First-principles data

formula	space group	system	functional	remark	result	experimental value
Ga1 Si1 Ta2	P6₃/mmc, #194	-	optB88-vdW	-	D(E) averaged from about 0.2 eV below to about 0.2 eV above E_F 0.578 states/eV per atom	-
Al3 Hg2	P3̄m1, #164	-	PBEsol	-	D(E) averaged from about 0.2 eV below to about 0.2 eV above E_F 0.359 states/eV per atom	-
Ag2 Al2 Co1 Cu1 Ti2	P4̄m2, #115	-	r²SCAN	-	D(E) averaged from about 0.2 eV below to about 0.2 eV above E_F 0.472 states/eV per atom; degree of spin polarisation around E_F -35.58 %	-
Ca1 Mn2 O3	Cmmm, #65	-	HSE06	-	D(E) averaged from about 0.2 eV below to about 0.2 eV above E_F 0.139 states/eV per atom; degree of spin polarisation around E_F -36.58 %; maximum local spin moment 3.979 μB	-
C1 Co1 Cr1 Fe1 Y1	Pmmm, #47	ε_biax = -1.5% in the (001) plane	r²SCAN	-	D(E) averaged from about 0.2 eV below to about 0.2 eV above E_F 0.618 states/eV per atom; degree of spin polarisation around E_F -71.50 %; maximum local spin moment 2.214 μB	-
AlB2	P6/mmm	+1.2% shear strain between [11-20] and [1-100]	TPSS	-	D(E) averaged from about 0.2 eV below to about 0.2 eV above E_F 0.123 states/eV per atom	-
As1 Ce2 Cl2 I1	P4mm, #99	uniaxially strained by +3% along [001]	optB86b-vdW	-	D(E) averaged from about 0.2 eV below to about 0.2 eV above E_F 2.407 states/eV per atom; degree of spin polarisation around E_F 96.17 %; maximum local spin moment 1.023 μB	-
Ni1 Si3 Ti1	Cmmm, #65	at the lattice parameters of ZrNiSi₃	r²SCAN+rVV10	-	D(E) averaged from about 0.2 eV below to about 0.2 eV above E_F 0.290 states/eV per atom	-
As1 In1 P1 Pd5 Y1	P4mm, #99	-	PBEsol	-	D(E) averaged from about 0.2 eV below to about 0.2 eV above E_F 0.430 states/eV per atom	-
Al1 As2 In2 Sb1	P3̄m1, #164	ε_biax = -0.5% in the (0001) plane	HSE06	-	D(E) averaged from about 0.2 eV below to about 0.2 eV above E_F 0.357 states/eV per atom	-
As1 Sc1 Ti2	Cmcm, #63	at the lattice parameters of ScZr₂As	r²SCAN+SOC	-	D(E) averaged from about 0.2 eV below to about 0.2 eV above E_F 1.230 states/eV per atom	-
Nb1 W1	Amm2, #38	uniaxially strained by +1.6% along [001]	optB88-vdW	-	D(E) averaged from about 0.2 eV below to about 0.2 eV above E_F 0.618 states/eV per atom	-
CmPt₂	Fd3̄m, #227	under 12 GPa	N12	-	D(E) averaged from about 0.2 eV below to about 0.2 eV above E_F 0.531 states/eV per atom; degree of spin polarisation around E_F -26.42 %; maximum local spin moment 6.627 μB	-
Ga2 Hg2 S3 Te1	Pm, #6	-	r²SCAN+D4	-	D(E) averaged from about 0.2 eV below to about 0.2 eV above E_F 0.123 states/eV per atom	-
Ir1 Ru1	P3̄m1, #164	ε_biax = -3% in the (0001) plane	r²SCAN	doubtful: the average over energy may be far from the value at the Fermi level itself, and can even change the other way	D(E) averaged from about 0.2 eV below to about 0.2 eV above E_F 0.852 states/eV per atom	-
Al6 Ga2 Mn1	P6̄2m, #189	uniaxially strained by -2% along [0001]	BLYP	-	D(E) averaged from about 0.2 eV below to about 0.2 eV above E_F 0.297 states/eV per atom	-
Ta5C3Sb2	R-3m	-	PBEsol	-	D(E) averaged from about 0.2 eV below to about 0.2 eV above E_F 0.540 states/eV per atom	-
Co2 Ni3	I4/mmm, #139	-	r²SCAN+SOC	-	D(E) averaged from about 0.2 eV below to about 0.2 eV above E_F 0.772 states/eV per atom; maximum local spin moment 1.913 μB; largest orbital moment magnitude on any atom 0.077 μB	-
Ag1 Cl4	C2/m, #12	-	SCAN+rVV10	doubtful	D(E) averaged from about 0.2 eV below to about 0.2 eV above E_F 0.599 states/eV per atom	-
N5 Nb1 Zr4	R3̄m, #166	-	r²SCAN+rVV10	-	D(E) averaged from about 0.2 eV below to about 0.2 eV above E_F 0.326 states/eV per atom	-
Zn3SiO	Imma	-	HSE06	-	D(E) averaged from about 0.2 eV below to about 0.2 eV above E_F 0.107 states/eV per atom	-
As1 S1 Ta1	Immm, #71	-	PBEsol	-	D(E) averaged from about 0.2 eV below to about 0.2 eV above E_F 0.625 states/eV per atom	-
Li1 Ti1	P4/nmm, #129	-	r²SCAN	-	D(E) averaged from about 0.2 eV below to about 0.2 eV above E_F 0.816 states/eV per atom; mean Fermi speed 2.724 10⁵ m/s	-
Ga1 Hf4 N2 Tl1	P6̄m2, #187	-	r²SCAN	-	D(E) averaged from about 0.2 eV below to about 0.2 eV above E_F 0.288 states/eV per atom	-
hexagonal close-packed Lu	-	uniaxially strained by +0.75% along [112̄0]	HSE06	-	D(E) averaged from about 0.2 eV below to about 0.2 eV above E_F 1.551 states/eV per atom; mean Fermi speed 3.167 10⁵ m/s; E_strained − E_unstrained 0.301 meV atom⁻¹; uniaxial stress σ (positive in tension) 0.449 GPa	-
Co1 Cu1 Pd1 Pt1	F4̄3m, #216	-	r²SCAN+rVV10	-	D(E) averaged from about 0.2 eV below to about 0.2 eV above E_F 0.671 states/eV per atom; mean Fermi speed 3.311 10⁵ m/s; degree of spin polarisation around E_F -74.33 %; maximum local spin moment 2.308 μB	-
fct FePt	-	applied [110]–[001] shear of +4.5%	PBEsol	-	D(E) averaged from about 0.2 eV below to about 0.2 eV above E_F 0.642 states/eV per atom; mean Fermi speed 5.052 10⁵ m/s; degree of spin polarisation around E_F -35.66 %; maximum local spin moment 2.819 μB; E_strained − E_unstrained 10.88 meV atom⁻¹; τ_shear 5.825 GPa	FePt (P4/mmm): ordered moment = 2.8 μB (for Fe, by neutron diffraction, on a bulk sample)
NiAs-type NbS	-	uniaxially strained by -3% along [11̄00]	HLE17	-	D(E) averaged from about 0.2 eV below to about 0.2 eV above E_F 0.741 states/eV per atom; mean Fermi speed 4.858 10⁵ m/s	-
Ge1 Ni2	P4/nmm, #129	ε_biax = +2% in the (001) plane	PBEsol	-	D(E) averaged from about 0.2 eV below to about 0.2 eV above E_F 0.301 states/eV per atom; E_strained − E_unstrained 7.872 meV atom⁻¹; average of the two in-plane principal stresses (tension taken as positive) 5.104 GPa	-
Cd3 Nb4	I4/mmm, #139	-	PBEsol	-	D(E) averaged from about 0.2 eV below to about 0.2 eV above E_F 1.017 states/eV per atom	-
Ni2CuAl	P4/mmm	-	LDA+SOC	-	D(E) averaged from about 0.2 eV below to about 0.2 eV above E_F 0.263 states/eV per atom	-
Be1 Cu1 Hg1 S3	Imm2, #44	-	r²SCAN	-	D(E) averaged from about 0.2 eV below to about 0.2 eV above E_F 0.372 states/eV per atom	-